Calculated properties

r2SCAN run on CuNbF6 [R-3] finished: average volume per atom = 14 A^3/atom
PBEsol run on orthorhombic Li₂SiO₃ (lithium metasilicate) [Aem2] finished: average volume per atom = 10 A^3/atom [observed: Li2SiO3 (Cmc21): volume 9.83 Å³/atom (298 K, diffraction)]